DFT results

## Hg2Br in C2/m
r2SCAN+D4, averaged at 300 K results
mean hole mass: 0.29 mₑ

## PbHfO3 in R3c
r²SCAN results
volume: 14.2 Å³/atom
experiment: PbHfO3 (Pbam): volume 13.97 Å³/atom (diffraction)

## Ag2Te3 in C2, gap: HSE06, wavelength: 2000, thickness: 500
an independent-particle absorption spectrum (r2SCAN+rVV10, shifted to HSE06's gap) results
calculated height of the onset of absorption above the band gap: 0.26 eV
refractive index at 2000 nm: 4.39
birefringence at 2000 nm: 1.957

## Rb2KH6B in P3m1
r2SCAN+rVV10 results
volume: 18.0 Å³/atom

## ZnLi2O2 in P-3m1
r²SCAN results
formation energy: -1.81 eV/atom

## PbSbO2Br in Cmcm
r2SCAN+rVV10 results
formation energy: -1.39 eV/atom

## RbAgI4O12 in P1
r²SCAN results
electronic permittivity by r2SCAN: 4.24

## BeTiB4 in P6/mmm
r²SCAN results
net magnetic moment: 0.00 μB/atom

## MgLi2Br4 in Pc
r²SCAN results
density: 2.97 g/cm³
energy above competing phases: 37 meV/atom

## CaHI in P4/nmm
derived from HSE06+D3 and from r2SCAN's bands with HSE06+D3's correction to the gap (with spin-orbit coupling) results
calculated band gap with spin-orbit coupling: 3.74 eV

## Tl2Se3P2F12 in P1
HSE06 results
formation energy: -2.21 eV/atom

## Ge6SiAs4 in Cm
an independent-particle absorption spectrum (r2SCAN+rVV10, shifted to HSE06's gap) results
birefringence at 589 nm: 0.544
refractive index at 589 nm: 4.95
calculated height of the onset of absorption above the band gap: 0.59 eV

## Mg2B3C in Pmm2
r2SCAN, for the best-conducting or the mean polarisation results
photon energy at which transitions between bands give an ε2 of 1 for the best-conducting or the mean polarisation: 4.33 eV
energy of the lowest plasmon for the best-conducting or the mean polarisation: 2.46 eV

## AlNaO2 in Fd-3m, gap: own, wavelength: 800, thickness: 500
r2SCAN with independent particles and r2SCAN's gap, at 800 nm results
refractive index at 800 nm, if that lies below the direct gap: 1.60
birefringence at 800 nm, if that lies below the direct gap: 0.000

## MgY in Pm-3m
PET-OMAD, quasi-harmonic to first order, on a structure that the potential relaxed and DFT didn't results
thermal expansion along c at 300 K by a learned potential: 15.9 10⁻⁶/K

## Ga3In6Ir2Ba in P6/mmm
phonons alone in PBEsol, at 300 K results
mean free path of electrons at 300 K: 14.5 nm

## HfCs2Cl6 in P-3m1, temperature: 300
r²SCAN results
lattice thermal conductivity in its best direction at 300 K by the Boltzmann equation in r2SCAN: 0.47 W/(m K)
mean lattice thermal conductivity with one isotope of each element at 300 K by the Boltzmann equation in r2SCAN: 0.43 W/(m K)
share of the heat-carrying phonons' scattering that is by four-phonon collisions at 300 K by the Boltzmann equation in r2SCAN: 23 %
free path beyond which half of the heat is carried at 300 K by the Boltzmann equation in r2SCAN: 5.2 nm

## Al2LiKSb2 in P-6m2
r2SCAN+rVV10 results
volume: 26.9 Å³/atom

## Zr3InC in Pm-3m
PBEsol results
volume: 18.5 Å³/atom

## cubic spinel Zn2GeO4 in Fd-3m
r²SCAN results
formation energy: -1.71 eV/atom

## NiNb4B in P4/mcc
r2SCAN+rVV10 results
volume: 14.5 Å³/atom

## RbRhP in P4/nmm
r2SCAN+rVV10 results
exfoliation energy: 24.4 meV/Å²
exfoliation energy without the dispersion term: 19.3 meV/Å²

## CuBa2LiTe4 in P-4m2
r²SCAN results
width of the clear window above the lowest plasmon: 0.00 eV
width of the hyperbolic range of photon energy: 1.46 eV
chroma C*: 14
lightness L*: 48
redness a*: 3
yellowness b*: -13

## BiPoI in P-3m1
rev-vdW-DF2 results
density: 7.60 g/cm³
energy above competing phases: 9 meV/atom

## BaCu2Ge2 in I4/mmm
PBEsol with the coupling to phonons results
Sommerfeld coefficient γ: 6.86 mJ/(mol K²)

## Nb3CsS6 in P-31m
r²SCAN results
volume: 26.8 Å³/atom

## zircon-type LuPO4 in I41/amd
r2SCAN, at 300 K with vibrations results
volume at 300 K with vibrations by r2SCAN: 11.56 Å³ per atom
experiment: volume 11.45 Å³/atom (diffraction)

## Li5NCl2 in R-3m
HSE06 results
calculated least direct gap: 3.25 eV

## Co3AuN in Pm-3m
phonons alone in PBEsol, with the spins held in order, at 300 K results
phonon-limited resistivity at 300 K: 19.63 μΩ cm
phonon-limited mean free path of electrons at 300 K: 11.7 nm

## SnBi2Te2 in R-3m
r²SCAN results
calculated band gap: 0.00 eV

## TiSnOF4 in P4
r2SCAN with independent particles and HSE06's gap results
electronic permittivity by independent particles: 3.12
Abbe number: 29.1
spread of the onset of absorption between polarisations: 0.03 eV
limiting solar efficiency of a film 500 nm thick: 0.0 %
absorption coefficient at 589 nm: 0.00 per μm

## ZnSrRb4O4 in I222
r²SCAN results
volume: 21.1 Å³/atom